DFT results

compound & symmetry & system & theory & remark & result & expt. \\
\hline
corundum-type Ga$_2$O$_3$ & - & - & r²SCAN & - & calculated minimum direct band gap 3.81 eV & smallest direct gap 5.3 eV (α (corundum)) \\
YScN2 & R-3m & - & r²SCAN & - & calculated minimum direct band gap 1.07 eV & - \\
La7GdO12 & I212121 & - & r²SCAN & - & calculated minimum direct band gap 4.02 eV & - \\
ordered Mg$_{0.5}$Zn$_{0.5}$O & R$\bar{3}$m, rhombohedral & - & r²SCAN & - & calculated minimum direct band gap 3.72 eV & Mg0.5Zn0.5O (alloy, P63mc): band gap 4.5 eV (film) \\
ordered Sn$_{0.5}$Ge$_{0.5}$O$_2$ & I4$_1$md, tetragonal & - & r²SCAN & - & calculated minimum direct band gap 1.92 eV; calculated fundamental gap including spin–orbit effects 1.93 eV & - \\
LiVCl4 & P-1 & - & r2SCAN+U+rVV10 & - & calculated minimum direct band gap 1.38 eV & - \\
α-V$_2$Zn$_2$O$_7$ & - & - & r²SCAN & - & calculated minimum direct band gap 2.90 eV & - \\
tetragonal LaVO4 & I41/amd & - & r²SCAN & - & calculated minimum direct band gap 3.47 eV & - \\
FeCuS$_2$ & I$\bar{4}$2d, tetragonal & - & r²SCAN & - & calculated minimum direct band gap 0.71 eV & FeCuS2 (I-42d): smallest direct gap 0.76 eV (film, spectroscopic ellipsometry) \\
ScFeO$_2$Br$_2$ & Pmm2, orthorhombic & - & r2SCAN+U+rVV10 & - & calculated minimum direct band gap 2.11 eV & - \\
Ca3(PO4)2 & R-3m & - & r²SCAN & - & calculated minimum direct band gap 6.30 eV & - \\
Ge$_x$Pb$_{1-x}$Te (x = 0.943) & R3m, rhombohedral & substitutionally disordered alloy & HSE & - & calculated minimum direct band gap 1.02 eV; calculated band gap bowing parameter -0.27 eV & - \\
Sn$_2$InBiS$_5$ & Cmc2$_1$, orthorhombic & - & r2SCAN+rVV10 & - & calculated minimum direct band gap 1.47 eV; calculated fundamental gap including spin–orbit effects 1.00 eV & - \\
(Y$_x$Dy$_{1-x}$)$_2$O$_3$ (x = 0.75) & Ia$\bar{3}$, cubic & substitutionally disordered alloy & HSE & 4f levels left out & calculated minimum direct band gap 5.68 eV; calculated band gap bowing parameter 0.01 eV & - \\
AgK$_2$SbCl$_8$ & P$\bar{1}$, triclinic & - & r2SCAN+rVV10 & - & calculated minimum direct band gap 1.17 eV; calculated fundamental gap including spin–orbit effects 1.13 eV & - \\
Ti$_2$CaO$_5$ & Pbam, orthorhombic & - & r²SCAN & - & calculated minimum direct band gap 3.14 eV & - \\